According to r²SCAN, CsRbIn2O2 (space group Cm, no. 8) has an average volume per atom of 26.7 Å^3/atom.

According to r²SCAN, HfZrMoZn (space group F-43m) has an average volume per atom of 18.3 Å^3/atom.

At the PBEsol level, Heusler HfNi2Al shows an average volume per atom of 13.7 Å^3/atom.

At the PBEsol level, Mg4HfZr3Rh4Ga4 (space group P-43m) shows an average volume per atom of 16.6 Å^3/atom.

At the r²SCAN level, In2Ga6As2Bi5Sb (space group Fmm2, no. 42) shows an average volume per atom of 30.7 Å^3/atom.

According to r²SCAN, MoPtNi2 (space group I4/mmm) has an average volume per atom of 12.9 Å^3/atom.

As measured, GeP (C2/m) has a volume of 20.75 Å³/atom (90 K, diffraction). According to rev-vdW-DF2, germanium phosphide (GeP) (space group P-3m1, no. 164) has an average volume per atom of 20.4 Å^3/atom.

According to PET-OMat-S (machine-learned potential), Ta2TiVFe2 (space group C2/m, no. 12) has an average volume per atom of 14.4 Å^3/atom.

According to HSE06, NaMg2AlSe4 (space group I-42m, no. 121) has an average volume per atom of 26.4 Å^3/atom.

At the PBEsol level, platinum(II,IV) oxide (Pt3O4) (space group Pm-3n, no. 223) shows an average volume per atom of 12.4 Å^3/atom.

According to r²SCAN, Rb3NaAu2Sb2 (space group Pm) has an average volume per atom of 35.1 Å^3/atom.

At the PBEsol level, Ba2IrCuS4O2 (space group C2/m, no. 12) shows an average volume per atom of 18.6 Å^3/atom.

At the PBEsol level, RhPd2Cu5 (space group I4/mmm, no. 139) shows an average volume per atom of 12.5 Å^3/atom.

At the Stillinger-Weber (force field) level, ordered Hg0.5Zn0.5Se (space group Pna21, no. 33) shows an average volume per atom of 25.3 Å^3/atom.

According to PET-OMAD-S (machine-learned potential), BaPd2InAl (space group P4/nmm) has an average volume per atom of 22.1 Å^3/atom.

At the SevenNet-0 (machine-learned potential) level, MnCu3In4 (space group I4/mmm, no. 139) shows an average volume per atom of 17.5 Å^3/atom.

According to r²SCAN, Ca5Zn4Ge (space group P4/mmm, no. 123) has an average volume per atom of 24.1 Å^3/atom.

According to vdW-DF2, Mg4SeO3 (space group Pm-3m, no. 221) has an average volume per atom of 13.2 Å^3/atom.

According to r²SCAN, Nd2Fe2O3Se2 (space group I4/mmm) (remark: doubtful: the cell isn't fully relaxed) has an average volume per atom of 16.6 Å^3/atom.

According to HSE06, Pb2Cl5F (space group I4mm) has an average volume per atom of 35.2 Å^3/atom.

At the HSE06 level, Sr2MgV2O8 (space group R-3m) shows an average volume per atom of 13.5 Å^3/atom.

According to PET-OMat-S (machine-learned potential), CaZn6Ge2 (space group P4/mmm, no. 123) has an average volume per atom of 17.7 Å^3/atom.

At the LDA level, Nb3V3C4 (space group Amm2, no. 38) shows an average volume per atom of 10.3 Å^3/atom.

At the HSE06+D3 level, As2OSeS (space group C2/m, no. 12) shows an average volume per atom of 20.2 Å^3/atom.

At the HSE06 level, K3RbCu2Au2Cl4Br8 (space group P-4m2) shows an average volume per atom of 31.0 Å^3/atom.

According to SevenNet-l3i5 (machine-learned potential), BiSO3F (space group P21/m, no. 11) has an average volume per atom of 18.0 Å^3/atom.

At the PBEsol level, CdSn8 (space group I4/mmm, no. 139) shows an average volume per atom of 25.8 Å^3/atom.

According to SevenNet-0 (machine-learned potential), Cd2Zn2S3Se (space group R3m, no. 160) has an average volume per atom of 24.0 Å^3/atom.

According to r²SCAN, gallium antimonate (GaSbO4) (space group Pnc2, no. 30) has an average volume per atom of 10.6 Å^3/atom.

According to PET-OMAD-S (machine-learned potential), Ga3BP4 (space group Pmm2, no. 25) has an average volume per atom of 17.6 Å^3/atom.

At the optB88-vdW level, TaZn (space group P4/nmm, no. 129) shows an average volume per atom of 16.9 Å^3/atom.

At the MACE-MPA-0 (machine-learned potential) level, HfTi2ZrO (space group P4/mmm, no. 123) shows an average volume per atom of 16.2 Å^3/atom.